First-principles data

- orthorhombic cobalt monoboride (Pnma), axes b < c < a: r2SCAN meta-GGA lattice parameter a 5.117 Å, lattice parameter b 3.042 Å, cell parameter along the c axis 3.880 Å; vs expt.: a = 5.243, b = 3.037, c = 3.948 Å (diffraction, on the paper's own axes)
- gas-phase reaction Si(NMe2)3(OiPr) → Si(NMe2)2(OiPr) + NMe2: ωB97M-V//PBE0-D3(BJ) (remark: not checked against measurements) DH_298 (bond dissociation enthalpy) 429.1 kJ mol⁻¹, free energy change ΔG for the reaction at 298 K, 1 bar 366 kJ mol⁻¹, free energy change ΔG for the reaction at 500 K, 1 bar 323 kJ mol⁻¹, free energy change ΔG for the reaction at 700 K, 1 bar 281 kJ mol⁻¹
- single H2O inserted as an intact molecule or an OH pair into a low-density (4.75 g/cm³) a-InGaZnO4 model, at a site beside a void where it rests at charge 0 as two hydroxyls, with O bonded to Zn at 2.03 Å, Zn at 2.07 Å, In at 2.20 Å, and O bonded to Zn at 1.95 Å, In at 2.19 Å, Fermi level at the conduction band minimum, against water vapour: HISS (remark: a learned potential made the glass; not checked against measurements, and a related check on crystals missed; without dispersion; one site in one model; includes a lasting rearrangement of the glass) energy of formation for charge state 0 -1.46 eV
- the reaction Si2H6* → 2 SiH3* on Ni-terminated δ-Ni2Si(100) (axes b < a < c): rev-vdW-DF2 (remark: not checked against measurements) reaction energy at infinite separation of the adsorbed species -0.85 eV
- Rh(CH3C(O)CHC(CH2)O)(acac) adsorbed on Rh(211), acac: acetylacetonate: rev-vdW-DF2 (remark: this method missed its lab check) E_form using solid Rh and CH4, H2O and H2 gases as references 8.16 eV
- gas-phase oxidative addition Rh(C2H4)Cp + HCl → RhH(C2H4)CpCl: r²SCAN-D4//ωB97X-D3(BJ) (remark: the same calculation in ωB97M-V missed its lab check on transition metals' reaction enthalpies) enthalpy of reaction at 298 K -151.8 kJ mol⁻¹
- Cl on S's site near the interface of amorphous HfO2 on monolayer MoS2, 1.3 Å into the monolayer MoS2 from interface 1: HSE06+D3(BJ) (remark: one site in one model; shallow levels aren't counted; includes a wider rearrangement of the stack; a broken-symmetry spin state; its depth differs with its charge) equilibrium charge state at EF = E_VBM of monolayer MoS2 1 e, ground-state defect charge q with εF at the monolayer MoS2 conduction-band minimum -3 e
- Al(N(CH3)2)2Br/Al3Ti(110) (Al-terminated): rev-vdW-DF2 ΔE_ZPE upon adsorption 0.05 eV, net QTAIM charge on the adsorbate -1.06 e, change in work function due to adsorption of one adsorbate per 1.4 nm² -0.32 eV, top harmonic vibrational frequency of the adsorbed species 3013 cm^-1
- Hf0.5Zr0.5O2 in the tetragonal P42/nmc structure with Cd replacing 6.25% of the cations, charge-balanced by vacancies on 3.12% of the O sites, stress-free, one quasi-random Hf15Zr15Cd2O62 cell: r²SCAN+rVV10 (remark: not checked against measurements; the tetragonal cell is distorted, and is tetragonal only on average) direction-averaged optical permittivity 4.86
- amorphous SiO2 with 4.1 OH/nm², reaction C6H4N3* + H2 → benzotriazole + H* at a full inhibitor layer of benzotriazole (bound by benzotriazole + OH* → C6H4N3* + H2O; 2.1 per nm²), 1.45 nm² cell: HSE06-D3(BJ)//r²SCAN+rVV10 (remark: r2SCAN+rVV10 missed its lab check on layers' densities and losses; one patch of a glass that a learned potential made; the slab has a lower form) activation barrier from the adsorbed state 1.55 eV, transition-state level, with the zero of energy at the separated reactants 1.46 eV, energy of the adsorbed products relative to the separated reactants 0.05 eV, overall energy change of reaction from isolated reactants to isolated products 0.94 eV, energy cost of desorbing the volatile by-product 0.89 eV
- trigonal lithium niobate, molybdenum at an interstitial site: HSE06 hybrid DFT (remark: a lower state may be missing; a further charge may be stable; this method missed its lab check) minimum stable charge state 0.00 e
- adsorbate-free Ru (0001) facet, C atom (bonded to 3 H and N; C-N 1.44 Å; one of 4 alike) of intact adsorbed Sn(NMe2)4, coverage 0.99 per nm²: r²SCAN ΔSCF on r²SCAN+rVV10 geometries (remark: its lab check passed, but had no case like this; partly dissociated, with a bond stretched by over 18%; at best metastable, as a reacted form is lower) C 1s binding energy (referenced to the Fermi level, calibrated to one measured line) 284.76 eV
- TiSi2(001) (Strukturbericht C54, clean surface), surface Si atom (bonded to 2 Si and 5 Ti; 2.2 Å below the surface's top heavy atom; one of 16 alike): RPBE ΔSCF on r²SCAN+rVV10 geometries (remark: its lab check passed, but had no case like this; the thin slab distorts; the surface is metastable, as it has a lower form) Si 2p3/2 binding energy (referenced to the Fermi level, calibrated to one measured line) 99.21 eV, binding energy offset of the silicon 2p3/2 photoemission peak from the substrate's own peak 0.13 eV
- clean Si(100)-p(2×2) with buckled dimers, surface Si atom (bonded to 3 Si, and to O of the adsorbate; 0.3 Å below the adsorbate-free surface's top heavy atom) beside reacted CF3COOH (split into C2F3O2 (on Si) and H (on Si)), coverage 0.85 per nm²: r²SCAN ΔSCF on r²SCAN+rVV10 geometries (remark: other products may be lower) Si 2p3/2 core-electron binding energy (CEBE) from the adsorbate-free substrate's vacuum level on a scale anchored to one measured line 105.18 eV, binding energy offset of the silicon 2p3/2 photoemission peak from the substrate's own peak 0.93 eV, initial-state contribution to the substrate-referenced silicon 2p3/2 binding-energy shift 0.79 eV, final-state (screening) contribution to the Si 2p3/2 binding energy shift from the substrate line 0.14 eV
- hydroxylated monoclinic HfO2(-111) surface (2.3 terminal OH/nm², 2.3 bridging OH/nm²), surface Hf atom (bonded to 6 O, and to O of the adsorbate; 1.6 Å below the adsorbate-free surface's top heavy atom) beside the adsorbed product of the step O-Hf(MeCp)2(OMe)* + H2O → O-Hf(MeCp)2(OH)* + MeOH (earlier: Hf(MeCp)2Me(OMe) binds at O-H and loses Me as CH4), coverage 0.76 per nm²: r²SCAN+rVV10 (remark: the product may have lower forms) min. Hf-O bond distance 2.06 Å, maximum Hf–O bond length 2.32 Å, surface–adsorbate Hf–O bond length 2.20 Å
- elementary step MoO2Cl2* → MoOCl2* + O* on H-covered Mo(110) with 10.7 preadsorbed H atoms per nm², 1.12 nm² cell: harmonic transition-state theory on RPBE//rev-vdW-DF2 (remark: the layer rearranges into a higher form than its reference, and a lower one may exist; may be too fast, as any rise to the separated fragments isn't counted) log10 of the reactive sticking coefficient at 300 °C, neglecting site blocking by the layer 0.0
- cubic magnesium oxide (Fm-3m), lanthanum on the magnesium site, charge +1: HSE06 (partly with r²SCAN force constants) + T-matrix (remark: not checked against measurements; the defect's scattering is probably a little low; a weak resonance can come from the cell's size) resonant frequency of phonon–defect scattering 3.7 THz
- gaseous Mo(NMe2)2, name: bis(dimethylamido)molybdenum: B2GP-PLYP-D3(BJ)//ωB97X-D3(BJ) electronic energy difference (triplet minus quintet) 0.35 eV
- AlMe3 adsorbed on β-Si3N4(0001) with 6.0 Si-H and 6.0 NH per nm², coverage 0.67 per nm², intact: CCSD(T)-corrected RPA+rSE//r²SCAN+rVV10 (remark: not checked against measurements; counts from the monomer, though the vapour can be largely dimers) adsorbate binding energy Eb (more negative = stronger binding) -0.92 eV
- amorphous 2:1:1 indium-gallium-zinc oxide, O atom (neighbours Zn at 1.98 Å (which has 5 O), In at 2.07 Å (6 O), In at 2.08 Å (4 O); 2.6 Å from the defect) at an O vacancy holding one H (charge 0; as H on metal; the missing O was bonded to 3 In and 1 Zn; nearest metals Ga at 1.7 Å, In at 1.8 Å, In at 2.3 Å, Zn at 2.9 Å and In at 3.6 Å): r2SCAN meta-GGA (remark: not checked against measurements; a learned potential made the glass; this form is never the stable one in HSE06) isotropic hyperfine interaction constant of the ¹⁷O nucleus -49.0 MHz, ¹⁷O hyperfine tensor eigenvalue closest to zero -36.7 MHz, oxygen-17 principal hyperfine parameter A of intermediate magnitude -37.4 MHz, principal ¹⁷O hyperfine coupling constant of largest magnitude -73.0 MHz
- substitutional Br on one Al site 2.3 Å below the Al-terminated θ-CuAl2(001) surface, Br relaxes off the site: r²SCAN+rVV10 on rescaled rev-vdW-DF2 geometries (remark: the same calculation in rev-vdW-DF2 missed its lab check on pure metals; metastable, as a structure with a displaced host atom lies over 1 eV lower) E_sub (Br from HBr(g) − ½H2(g), Al to Al(s)) 2.67 eV, E_segr from a like site at 4.7 Å depth to this site (negative if exothermic) 0.25 eV
- MoSi2 (I4/mmm), free-standing 1.36 nm thick (110) film, 6 atomic layers, 300 K, current along [1-1-1]: PBEsol on rescaled r²SCAN geometries (remark: not checked against measurements) conductance per unit width in the ballistic limit 5.87 G₀/nm, ballistic conductance normalised to cross-sectional area 0.336 ×10¹⁵ S/m², Sharvin conductance per unit area relative to the bulk value 2.16, conductivity relative to bulk at the same constant relaxation time 1.33
- the gas-phase reaction MoF6 + Si(NH2)(OSiH3)3 → Mo(NHSi(OSiH3)3)F5 + HF, second reactant: a molecular model of an amino group on oxide; surface modeled: silicon oxynitride: r²SCAN-D4//ωB97X-D3(BJ) (remark: not checked against measurements) activation enthalpy ΔH‡ at 298 K for the singlet pathway from isolated reactants 59.2 kJ mol⁻¹
- the reaction SiF4* → SiF3* + F* on Ir(111): rev-vdW-DF2 silicon-fluorine distance in the activated complex (bond being broken) 1.70 Å, magnitude of the imaginary vibrational wavenumber at the saddle point, slab kept rigid 116 cm^-1, q_Bader(ads) at the TS -0.27 e, ΔZPE‡ (forward) -0.03 eV
- gaseous VCl3(NMe2), name: trichloro(dimethylamido)vanadium: ωB97M-V//ωB97X-D3(BJ) (remark: not checked against measurements; spin-contaminated) vertical ionization potential 8.83 eV, vertical photodetachment energy of the anion 3.52 eV
- aqueous cleavage of the Si-N bond of Si(OH)3-NHSiH3 (a cluster model of silicon nitride) by NH2OH (by its O), 3 further explicit waters, etchant at 1 mol/L, associative path: ωB97M-V/C-PCM//B3LYP-D4 (remark: this method missed its lab check) relative Gibbs energy of the pre-reactive complex (25 °C, separated reactants as zero) 12.7 kJ mol⁻¹, first transition-state free energy referenced to the reactants at infinite separation (silicon–oxygen bond formation, 25 °C) 89.5 kJ mol⁻¹, G_rel of the 1st intermediate (adduct, T = 25 °C, referenced to separated reactants) 68.4 kJ mol⁻¹, ΔG(separated reactants → TS2) at 25 °C (H transfer) 63.8 kJ mol⁻¹, Gibbs free energy change from the separated reactants to the second intermediate, an adduct, at 25 °C 38.7 kJ mol⁻¹, ΔG(TS3, Si–N cleavage) vs. separated reactants at 25 °C 38.9 kJ mol⁻¹
- Ti:Hf0.5Zr0.5O2 in the non-polar Pbcn phase, 6.25% Ti on cation sites, clamped to the polar phase's (001) plane at -3% biaxial strain, in its own lowest orientation, one quasi-random Hf15Zr15Ti2O64 cell: r²SCAN+rVV10 (remark: not checked against measurements) smallest of the three pseudocubic lattice parameters 4.868 Å, intermediate edge length of the pseudocubic cell 5.086 Å, longest pseudocubic lattice parameter 5.758 Å
- cubic boron nitride (F-43m), native boron interstitial, charge +2, spin 1/2, about C3v symmetry, nucleus: B with 3 N at 1.48 Å and 3 B at 1.72 Å, part of the defect and with the most spin: HSE06 hybrid DFT (remark: this charge is never the stable one; in a test radical the isotropic part was over 25% off the all-electron value) ¹¹B Fermi contact term A_iso 60.3 MHz, ¹¹B anisotropic hyperfine constant b (A∥ = a + 2b) 52.5 MHz
- zinc-blende SiGe, vacancy on the germanium sublattice complexed with boron on the silicon site, an ordered alloy, net spin 0 μB at charge -1 and 1 μB at charge -2: r2SCAN meta-GGA (remark: the same atoms are lower as another defect; the spin is unsure; the pair isn't bound at some charges; one charge would lose its carrier to a band; this method missed its lab check) trap level Et − Ev (−/2−) 0.77 eV, trap depth Ec − Et (−/2−) 0.00 eV
- reaction Al(EtCp)I2* → AlI2* + (EtCp)* on Al/Co-terminated CoAl(110): harmonic transition-state theory on rev-vdW-DF2 (remark: this method missed its lab check on barriers; the program warned about an electronic state; the barrier may be far too high, as the path may not begin at the reactant's lowest pose) log10 of the reactive sticking probability at 300 °C 0.0
- interstitial H near the interfaces of the Si(001)/SiO2/Hf0.5Zr0.5O2 stack, 2.0 Å into the amorphous Hf0.5Zr0.5O2 from interface 3, the second interface of SiO2 with Hf0.5Zr0.5O2, bonded to 1 O at charge +1, bonded to 1 Hf + 1 Zr at charge -1: HSE06 hybrid DFT (remark: one site in one model) net spin polarization N↑ − N↓ in charge state +1 0.00 μB, shortest interatomic distance from the H atom to a bonded neighbour, O, charge state +1 0.998 Å, IAO partial charge on H (charge state +1) 0.36 e
- amorphous In-Ga-Zn oxide (In:Ga:Zn = 1:1:4), Zn atom (bonded to 4 O and 2 H; to 4 O without the defect; 1.79 Å from the defect) at an O vacancy holding two H (charge 0; as two H on metals; the missing O was bonded to 2 Ga and 1 Zn; nearest metals Zn at 1.9 Å, Ga at 1.9 Å, Ga at 2.1 Å, Ga at 3.0 Å and Ga at 3.1 Å): LAK on r²SCAN geometries (remark: such values missed their lab check; a learned potential made the glass; includes a lasting rearrangement of the glass) ⁶⁷Zn quadrupole coupling C_Q (eQV_zz/h) 11.2 MHz